First-principles data

1. AlRbTeS (Cc): HSEsol formation energy -1.18 eV/atom
2. intermetallic Cu$_2$MnIn (Fm-3m): DFT (PBE) formation energy 0.09 eV/atom
3. CoAsTe (P2$_1$3): r2SCAN+rVV10 formation energy -0.23 eV/atom
4. m-lithium metazirconate: r2SCAN+D4 formation energy -3.00 eV/atom [experiment: formation enthalpy = -1762 kJ/mol (298 K, Kubaschewski's thermochemical tables)]
5. SrCaCo2O5 (Pmc21): r2SCAN meta-GGA formation energy -2.12 eV/atom
6. Ba$_2$NaNCl$_2$ (P-3m1): DFT (PBEsol) formation energy -1.57 eV/atom
7. KPF$_6$ (potassium hexafluorophosphate) (Fm-3m): DFT (PBE) formation energy -2.77 eV/atom [experiment: KPF6 (phase not stated): formation enthalpy = -2350.6 kJ/mol, or -3.0453 eV/atom]
8. Y2Al (Pnma), no spin: r2SCAN meta-GGA formation energy -0.34 eV/atom
9. silver zinc selenide Ag$_2$ZnSe$_2$ (P2$_1$): r2SCAN+rVV10 formation energy -0.35 eV/atom
10. intermetallic SrNi$_5$ (F-43m): r2SCAN meta-GGA formation energy 0.26 eV/atom
11. AgFeF4 (Cmcm): r2SCAN+U formation energy -2.16 eV/atom
12. strontium cadmium uranium oxide Sr$_2$CdUO$_6$ (P2$_1$/c): r2SCAN+U formation energy -2.97 eV/atom
13. RbF·2H$_2$O (I4mm): r2SCAN+rVV10 formation energy -1.50 eV/atom
14. Mn$_2$CO$_6$Se (Pmc2$_1$): r2SCAN+U formation energy -1.61 eV/atom
15. lanthanum gold bismuth antimonide LaAuBiSb (P4/nmm): r2SCAN meta-GGA formation energy -0.82 eV/atom
16. zirconium cobalt ruthenium boride Zr$_2$CoRu$_5$B$_2$ (P4/mbm): r2SCAN meta-GGA formation energy -0.53 eV/atom
17. sodium silver fluoride Na$_2$AgF$_6$ (P4$_2$/mnm): r2SCAN meta-GGA formation energy -1.92 eV/atom
18. niobium tungsten boride NbWB$_2$ (Amm2): DFT (PBE) formation energy -0.61 eV/atom
19. Mo2BC (Cmcm): r2SCAN meta-GGA formation energy -0.28 eV/atom
20. PaHfN2 (R-3m): r2SCAN meta-GGA formation energy -1.85 eV/atom
21. potassium palladium fluoride KPdF$_3$ (Pm-3m): r2SCAN meta-GGA formation energy -2.12 eV/atom
22. yttrium rhodium silicide YRh$_2$Si$_2$ (I4/mmm): DFT (PBE) formation energy -1.13 eV/atom
23. Cu$_4$Rb$_4$Br$_8$Cl$_3$ (P4/mmm), spin polarization neglected: r2SCAN+rVV10 formation energy -1.19 eV/atom
24. Zn2SiO4 (I-42d): r2SCAN meta-GGA formation energy -2.25 eV/atom [experiment: Zn2SiO4 (R-3): formation enthalpy = -1636.7 kJ/mol (298 K)]